Computed values

CoScC in P4_2/mmc, no. 131, spins ferromagnetic; DFT-PBEsol; energy of formation -0.38 eV/atom
CdAu2SiSeTe3 in P1, no. 1; DFT-HSE06 (remark: doubtful: it includes the strain energy of another functional's geometry); energy of formation -0.16 eV/atom
Ga3Pd2RhSc3 in P-62m, no. 189; DFT-r2SCAN; energy of formation -0.92 eV/atom
PbPt5P in P4/mmm, no. 123; DFT-HSE06 (remark: doubtful: it includes the strain energy of another functional's geometry); energy of formation -0.40 eV/atom
Ir3Pd3Ta2Mg4 in P4/mmm, no. 123; vdW-DF-C09; energy of formation -0.50 eV/atom
CdZnNi2Mg4Ba2 in P4mm, no. 99; PET-OMat-S (machine-learned potential); energy of formation -0.11 eV/atom
Be2Cd3STe4 in Cm, no. 8; PET-OMAD-S (machine-learned potential); energy of formation -0.40 eV/atom
C5H5FBrN in P21/m; rVV10; energy of formation -0.33 eV/atom
PbAlBa6Sb in P-6, no. 174; DFT-HSE06 (remark: doubtful: it includes the strain energy of another functional's geometry); energy of formation -0.61 eV/atom
Ir3Si4 in R-3m, no. 166; DFT-PBEsol; energy of formation -0.58 eV/atom
La2SbSe in Imma; DFT-r2SCAN; energy of formation -1.90 eV/atom
C12H18Cd2Cl4N6Se2 in P-1, no. 2; DFT (LDA) (remark: doubtful: it includes the strain energy of another functional's geometry); energy of formation -0.30 eV/atom
ZrPt2Ni in I4/mmm; DFT-r2SCAN; energy of formation -0.88 eV/atom
Ti2ZrBa3O9 in P-3m1, no. 164; SevenNet-l3i5 (machine-learned potential); energy of formation -3.13 eV/atom
CdCs2Se2 in Ibam, no. 72; DFT-r2SCAN; energy of formation -1.22 eV/atom
BiGaO in R-3m, no. 166; SevenNet-0 (machine-learned potential) (remark: doubtful: it includes the strain energy of another functional's geometry); energy of formation -0.84 eV/atom
MnTiSe4 in C2/m, no. 12; DFT-HSE06 (remark: doubtful: it includes the strain energy of another functional's geometry); energy of formation -0.87 eV/atom
rock salt GaN; RPA@r²SCAN; energy of formation -0.16 eV/atom; vs measured: GaN (P63mc): formation enthalpy -100 kJ/mol, or -0.54 eV/atom
Pt2YP2 in P4/nmm, no. 129; DFT-PBEsol; energy of formation -1.01 eV/atom
BaNa4As2 in R-3m, no. 166; RPA@r²SCAN; energy of formation -0.76 eV/atom
Fe2Pb3O4Cl2 in I4/mmm, no. 139; DFT-PBEsol; energy of formation -1.04 eV/atom
Al4CuNi2Pt in P4mm, no. 99; DFT-HSE06; energy of formation -0.69 eV/atom
InBa2O3Br in P4/nmm, no. 129; DFT-r2SCAN; energy of formation -2.55 eV/atom
Mn5Fe2Pd7 in P4/mmm; PET-OMat-S (machine-learned potential) (remark: not the ground state); energy of formation -0.14 eV/atom
CoPtSr2Si2 in P-4m2, no. 115; MS-PBEl; energy of formation -0.56 eV/atom
Pt2Mo2NbSi6 in Cm, no. 8; DFT-r2SCAN; energy of formation -0.33 eV/atom
Sn3AgAu4Sr2 in P-4m2, no. 115; DFT-PBEsol; energy of formation -0.54 eV/atom
Ni3Pd2PtMn4 in P4mm, no. 99; MACE-MPA-0 (machine-learned potential); energy of formation -0.11 eV/atom
Ag2SiS3 in Cmc21; DFT-HSE06; energy of formation -0.46 eV/atom
In4As3Sb in R3m, no. 160; r²SCAN+rVV10 (remark: doubtful: it includes the strain energy of another functional's geometry); energy of formation -0.30 eV/atom
Co2LiIO6 in R3, no. 146; DFT-HSE06; energy of formation -0.98 eV/atom
K2NaLaF6 in I4/m; DFT-r2SCAN; energy of formation -3.49 eV/atom